First-principles data

[DFT-LDA] La₂Ti₂O₇ in C2/m: volume = 16 Å³/atom; vs measured: La2Ti2O7 (P21): volume 12.65 Å³/atom (diffraction)
[AM05] LaScGe₂ in Amm2: volume = 23 Å³/atom